First-principles data

With r2SCAN, we obtain for lithium manganese oxide (LiMn3O4) [C2/m] a net spin moment of 0.6 μB/atom.
With LDA, we obtain for barium strontium titanium oxide (BaSrTi2O6) [Fm-3m] an incompressibility of 198 GPa.
Calculations on Al2SeS [R3m] (at 4.5 GPa) with LDA yield a mean atomic volume of 20 Å³ per atom.
With PBE+U, we obtain for NiAl2F9 [Cmcm] a mean atomic volume of 13 Å³ per atom.
Calculations on dhcp Al [P63/mmc] (started as P63/mmc) with PBE yield a mean atomic volume of 17 Å³ per atom. Measurements on Al (Fm-3m) find a volume of 16.41 Å³/atom (diffraction).
With PBE, we obtain for Sr2TiReO6 [Fm-3m] (remark: doubtful: it includes the strain energy of another functional's geometry) a formation energy of -2.6 eV atom⁻¹.
With PBEsol, we obtain for gallium indium aluminum oxide (GaInAl2O6) [P-3m1] a density ρ of 5.415 g/cc, a nearest-neighbor distance averaged over all atoms of 1.915 angstrom, a unit cell dimension a of 3.163 angstrom, a c of 11.84 angstrom and a mean distance d_avg of the 6 nearest atoms from the Ga site of 2.063 angstrom.
With PBE, we obtain for cadmium manganese titanium oxide (CdMnTi2O6) [R3] (+1.2% shear strain between [11-20] and [0001]) a largest local magnetic moment (spin contribution) of 4.001 μB, an energy relative to the unstrained structure of 0.195 meV atom⁻¹ and a τ_shear of 0.447 GPa.
With PBEsol, we obtain for bcc Fe [Im-3m] (+2.4% uniaxial strain along [001], other dimensions held) a net spin moment of 2.1 μB/atom. When unstrained Fe (bcc, Im-3m) is measured, the saturation moment per atom is 2.2 μB.
With PBEsol, we obtain for In5Ga2PAs6 [R3m] (+0.75% biaxial strain in the (0001) plane) a unit cell dimension a of 4.232 angstrom, a c of 71.84 angstrom, a density ρ of 5.338 g/cc, a nearest-neighbor distance averaged over all atoms of 2.551 angstrom, a shortest As–neighbor distance in the first coordination shell of 2.454 angstrom and a longest As bond length in the first coordination shell of 2.640 angstrom.
Calculations on indium lithium oxide (InLiO) [P4/mmm] (+0.5% biaxial strain in the (001) plane) with PBEsol yield a strain perpendicular to the (001) plane of -0.101 %.
With PBEsol, we obtain for Ag2TaNbO6 [R3] (at 6 GPa) an effective mass of electrons of 0.45 m0.
Calculations on TaSi4C5 [R3m] with PET-OMAD-S (machine-learned potential) (remark: without LO-TO splitting) yield a maximum zone-center phonon frequency (no LO-TO splitting) of 844 1/cm.
With HSEsol, we obtain for titanium ruthenium niobium oxide (TiRu2NbO8) [Cmmm] a computed E_g of 0.0 eV.
With r2SCAN, we obtain for YInN2 [P21/m] (-1.5% biaxial strain in the (010) plane) a computed E_g of 1.2 eV.
With r2SCAN, we obtain for SrPbGe2O6 [P4/mmm] (+1.5% uniaxial strain along [001]) a computed E_g of 0.2 eV.
Calculations on scandium indium aluminum nitride (Sc5InAlN7) [Cm] (-2.4% biaxial strain in the (001) plane, other dimensions held) with revTPSS yield a computed direct band gap of 0.994 eV.
With LDA, we obtain for Ge3Si [C2/m] (+3% uniaxial strain along [001], other dimensions held) a min. optical phonon freq. at Γ (imag. as negative) of 62.13 1/cm.
With revPBE, we obtain for magnesium lanthanum tantalum oxide (Mg2LaTaO6) [R-3] an effective mass of electrons of 1.60 m0.
With LDA, we obtain for gamma-Si3N4 (at 3 GPa) a computed direct band gap of 3.334 eV. As measured, Si3N4 (cubic spinel, Fd-3m) at ambient pressure has a band gap of 4.8 eV (powder, soft X-ray absorption and emission spectroscopy).
Calculations on SnSi4Ge5 [Cm] (-1.5% uniaxial strain along [010]) with GFN1-xTB (tight binding) yield a mean atomic volume of 24 Å³ per atom.
Calculations on Al3P2As [P3m1] with PBE yield a directionally averaged hole effective mass (harmonic mean) of 0.315 m0.
With r2SCAN, we obtain for cinnabar-type CdTe [P3121] (+1.5% biaxial strain in the (0001) plane) a computed direct band gap of 0.478 eV. In experiments on unstrained CdTe (F-43m), the band gap is 1.45 eV (298 K).
With PBE, we obtain for a sheet of TiSnS2Se2 a formation energy of -0.7 eV atom⁻¹.
Calculations on barium yttrium tantalum oxide (Ba2YTaO6) [Fm-3m] with PBE yield a mean atomic volume of 15 Å³ per atom.
Calculations on a sheet of TiZrS2Se2 with PBEsol (remark: doubtful) yield a mean density of states in a window of roughly ±0.2 eV centred on E_F of 0.124 states/eV per atom.
Calculations on W2S3Se [P3m1] (at 1.5 GPa) with r2SCAN yield a computed E_g of 0.8 eV.
Calculations on AgHP2O6 [R32] with PBE+D3(BJ) (remark: doubtful: it includes the strain energy of another functional's geometry) yield a formation energy of -0.7 eV atom⁻¹.
With LAK, we obtain for manganese cadmium telluride (MnCdTe2) [R3m] (on the lattice of MnHgTe2) a largest local magnetic moment (spin contribution) of 4.403 μB.
Calculations on Ga2AlP2Sb [P3m1] with PBE yield a min. optical phonon freq. at Γ (imag. as negative) of 49.61 1/cm.
With PBE, we obtain for monoclinic BaBiO3 [C2/m] a shortest O–neighbor distance in the first coordination shell of 2.160 angstrom and a longest O bond length in the first coordination shell of 2.322 angstrom.
Calculations on RhCo4Ni2 [R3m] (+1.5% biaxial strain in the (0001) plane) with PBE yield a strain perpendicular to the (0001) plane of -0.870 %.